| crystal | symmetry | functional | V/N [A^3/atom] | expt. |
|---|---|---|---|---|
| GaP3O9 | Cc | r2SCAN | 12 | - |
| potassium bromide (KBr2) | I4/mmm | r2SCAN+rVV10 | 35 | - |
| intermetallic Li2SrRh3 | P6/mmm | r2SCAN | 17 | - |
| chromium titanium nitride (CrTi3N4) | Pm-3m | r2SCAN | 9 | - |
| Li6Cu2Zn3O8 | Pmm2 | r2SCAN | 10 | - |
| vanadium iron silicide (VFe3Si2) | P-3m1 | r2SCAN | 11 | - |
| PdSn | Pnma | r2SCAN | 19 | volume = 18.74 Å³/atom (diffraction) |
| CsPO3 | Pbcm | r2SCAN | 21 | - |
| Mo2CF2 | P-3m1 | r2SCAN+rVV10 | 12 | - |
| Li2RhGa | F-43m | PBE | 13 | volume = 13.72 Å³/atom (diffraction) |
| Cs2BaSnTe4 | I-42m | r2SCAN | 45 | - |
| P2O5 | R-3m | r2SCAN+rVV10 | 11 | P2O5 (Pnma): volume = 11.50 Å³/atom (233 K, diffraction) |